Task: estimate the PET-OMAD-S+D3(BJ) (machine-learned potential) result for Cd8SSe4Te3 (P3m1).
Answer: elastic constant C44 11.11 GPa, highest zone-centre vibration of the computed cell 274.9 cm⁻¹, energy of mixing from Cd2SeS and Cd2TeSe in the P3m1 structure 0.935 meV/atom, Poisson's ratio (Hill average) 0.385, longitudinal speed of sound in a polycrystal 3.433 km/s and transverse speed of sound in a polycrystal 1.482 km/s

Task: estimate the r2SCAN result for an Au_Ta center in ferroelectric lithium tantalate (R3c) (1 in 14).
Answer: substitution energy 12.29 eV

Task: estimate the r2SCAN result for the (100) CuIrMg3 surface (Cmcm) (8.9 Å film) (remark: doubtful).
Answer: density of states within about 0.2 eV of the Fermi level 0.443 states/eV per atom

Q: What does PBEsol give for a neutral Si-on-Ge antisite in Ni5GeSi (P4/mmm) (28-atom cell, from the pure elements)?
A: The defect formation energy is -0.69 eV.

Task: estimate the r2SCAN result for a (110)-oriented film of Pd8Te (about 12 Å thick).
Answer: density of states within about 0.2 eV of the Fermi level 1.016 states/eV per atom

Task: estimate the DD-RSH-CAM result for a Sn_Ti center in columbite titanium dioxide (1 in 8).
Answer: calculated widest gap near the Fermi level 4.980 eV and calculated gap between filled and empty levels 4.980 eV
Experiment gives TiO2 (Pbcn) a band gap of 3.18 eV (powder, nanostructure, valence-loss EELS and UV-VIS diffuse reflectance).

Q: What does PBEsol give for Ga substituting for Zn in ZnAlPS (R3m) (1 in 16) (remark: doubtful)?
A: The substitution energy is 1.41 eV.

Q: What does TM give for the (100) surface of MgCd4S3Te2 (I-4m2) (4.3 Å film)?
A: The electron affinity is 3.74 eV.

Task: estimate the LDA result for the (001) CuNi4Se8 surface (F-43m) (4.9 Å film).
Answer: density of states within about 0.2 eV of the Fermi level 0.687 states/eV per atom

Task: estimate the r²SCAN+SOC result for a neutral Va_C center in C2GaMgV4 (P-6m2) (32-atom cell, from the pure elements).
Answer: defect formation energy 3.11 eV

Task: estimate the r2SCAN result for a neutral As vacancy (site 2 of 4) in Ga2Al5BAs8 (Fmm2) (32-atom cell).
Answer: largest spin moment on one atom 0.140 μB

Task: estimate the SOGGA result for a Si_Al center in AlFe2Ta (P4/mmm) (1 in 8) (remark: doubtful).
Answer: net spin moment of the cell 0.364 μB and largest spin moment on one atom 0.031 μB

Q: What does optPBE-vdW give for Bi2Sb3TeY6 (C2/m)?
A: The density of states within about 0.4 eV of the Fermi level is 0.239 states/eV per atom.

Task: estimate the PET-MAD-S 1.6 (machine-learned potential) result for Ge6Ta2Zr (C222).
Answer: transverse speed of sound in a polycrystal 3.113 km/s and elastic Debye temperature 400.7 K

Task: estimate the mBEEF result for a Si_Al center (site 1 of 2) in Al3Ga4Sb7 (P1) (1 in 6).
Answer: calculated widest gap near the Fermi level 0.562 eV and calculated gap between filled and empty levels 0.000 eV

Task: estimate the PBEsol result for N substituting for O in Zn2BiSbO6 (R-3) (1 in 18) (remark: doubtful).
Answer: net spin moment of the cell 0.412 μB and largest spin moment on one atom 0.102 μB

Task: estimate the HSE06 result for a W_Ta center in CoTa2 (I4/mcm) (1 in 16).
Answer: substitution energy 0.48 eV

Q: What does r²SCAN+rVV10 give for a Br_Te center (site 1 of 3) in MoSeTe3W (Pmm2) (1 in 12)?
A: The substitution energy is 0.48 eV.

Task: estimate the HSE06 result for the (11-20) Rh2Sn3 surface (P6_3/mmc) (6.3 Å film) (remark: doubtful: it includes the strain energy of another functional's geometry).
Answer: surface energy 1.19 J/m2

Task: estimate the HSE06 result for a Ge_Sn center in a sheet of O4PtSn (16.7% Ge).
Answer: calculated widest gap near the Fermi level 3.817 eV and calculated gap between filled and empty levels 3.817 eV

Q: What does HSE06 give for a Sn_Al center (next to 6 Rh and 2 Ru) in Al6Rh5Ru (Immm) (1 in 12) (remark: doubtful)?
A: The density of states within about 0.4 eV of the Fermi level is 0.166 states/eV per atom.

Task: estimate the optPBE-vdW result for a Bi_As center (site 1 of 3) in As4Ca2MnNi3 (C222) (1 in 12).
Answer: density of states within about 0.4 eV of the Fermi level 0.525 states/eV per atom, spin polarisation near the Fermi level 2.63 %, net spin moment of the cell 10.15 μB and largest spin moment on one atom 3.174 μB

Task: estimate the HSE06 result for an As_Ti center (11-fold site) in omega-phase titanium (1 in 36) (remark: doubtful: it includes the strain energy of another functional's geometry).
Answer: substitution energy -1.43 eV

Task: estimate the HISS result for the (0001) Cu2Mg4Ni surface (R-3m) (21.0 Å film).
Answer: density of states within about 0.2 eV of the Fermi level 0.345 states/eV per atom

Task: estimate the vdW-DF2 result for Sn5SiC2 (Pm).
Answer: density of states within about 0.4 eV of the Fermi level 0.303 states/eV per atom

Q: What does r²SCAN+rVV10 give for Ge2SbTe3 (P2_1/m)?
A: The density of states within about 0.4 eV of the Fermi level is 0.246 states/eV per atom.

Q: What does PBEsol give for CdNi3O7 (R-3)?
A: The hole mass (harmonic mean over directions) is 7.228 m_e.

Q: What does HSE06 give for the (110) AuBa2P surface (Fm-3m) (11.0 Å film)?
A: The calculated smallest direct gap is 1.199 eV.

Task: estimate the r2SCAN result for a Ti_Sc center in orthorhombic perovskite scandium aluminate (1 in 8).
Answer: net spin moment of the cell 1 μB and largest spin moment on one atom 0.800 μB

Task: estimate the r²SCAN+D4 result for a neutral Cu vacancy in Cu2SiSe4 (I-42m) (35-atom cell, from the pure elements).
Answer: defect formation energy 1.45 eV

Q: What does PET-OMat-S (machine-learned potential) give for Al3FeSn2Y3 (P-62m)?
A: The volume is 21.8 Å³/atom.

Task: estimate the SevenNet-l3i5 (machine-learned potential) result for GeMn2SiSr (Cmcm) (remark: doubtful: it relaxed to a cell whose proportions differ from the given one's by over 8%).
Answer: volume 18.6 Å³/atom